Calculated properties

Formula  Symmetry  System  experimental value  Functional  Remark  Result
AuAlO2  R-3m  -  -  MACE-MPA-0 (machine-learned potential)  -  c$_{44}$ 43.42 GPa; Γ-point frequency of the computational cell's topmost phonon branch 601.1 cm^-1; ν$_{H}$ 0.310; polycrystalline longitudinal sound velocity 5.329 km/s; aggregate shear-wave velocity V$_{S}$ 2.799 km/s; Debye temperature Θ$_{D}$ from the average sound velocity 412.5 K
Ba2 Cl2 Co1 O6 Se2  Pnnm  -  -  GGA-PBEsol  doubtful  CBM effective mass 5.49 m_e
Ge4 Ta2 Ti1 V1  P2/m  -  -  PET-OMat-S (machine-learned potential)  without LO-TO splitting  highest optical phonon frequency at Γ 285 cm^-1
C1 In1 Sc1 Ta1  P3m1  ordered, space group P3m1, 17% unlike pairs  -  RPBE  -  density of states within about 0.4 eV of the Fermi energy 0.363 states/eV per atom
cubic Laves phase SrPd$_{2}$  -  -  density = 8.474 g/cm³ (Cu2Mg type (C15)), a = 7.8 Å (diffraction)  GGA-PBEsol  -  crystallographic density D$_{x}$ 8.472 g/cm^3; average distance from each atom to its closest neighbor 2.909 Å; length of lattice vector a 7.781 Å; mean distance d$_{avg}$ of the 16 nearest atoms from the Sr site 3.262 Å
Nb1 O5 Ta1  P2$_{1}$/m  (001) biaxial strain, ε$_{∥}$ = +3%, ε$_{⊥}$ = 0  -  GGA-PBE  -  calculated E$_{gap}$ 1.67 eV
Ru1 W7  Im-3m  under uniaxial strain of +0.8% in the [111] direction  -  CHGNet 0.3.0 (machine-learned potential)  -  total energy per atom referenced to zero strain 0.712 meV atom⁻¹; tension-positive uniaxial stress 1.485 GPa
ordered Sn$_{0.5}$Si$_{0.5}$O$_{2}$  Fmmm  P = 6 GPa  -  rigid-ion Morse (force field)  -  V/N 21.9 Å³ per atom
Pt1 Si2 Ti1  P2$_{1}$/m  biaxial ε$_{∥}$ = +1.5%, (001) plane  -  WC  -  density of states within about 0.2 eV of the Fermi energy 0.339 states/eV per atom; total energy per atom referenced to zero strain 4.809 meV atom⁻¹; average in-plane stress (σ$_{xx}$ + σ$_{yy}$)/2 (tensile > 0) 3.098 GPa
ordered AlP$_{0.75}$As$_{0.25}$  Amm2  +2.4% uniaxial deformation along [010], cell otherwise fixed  -  GGA-PBEsol  doubtful  orientationally averaged electronic relative permittivity ε$_{r}$,∞ 8.662; long-wavelength index of refraction (isotropic average) 2.943
rutile SnO2  P42/mnm  +2% uniaxial strain along [001]  unstrained SnO2 (P42/mnm): volume = 11.91 Å³/atom (diffraction)  rigid-ion Morse (force field)  -  V/N 12.1 Å³ per atom
rutile TiO$_{2}$  -  biaxial ε$_{∥}$ = +2.4%, (100) plane  unstrained TiO2 (rutile, P42/mnm): band gap = 3.1 eV (bulk)  GW (G₀W₀@LDA)  -  calculated E$_{gap}$ 3.07 eV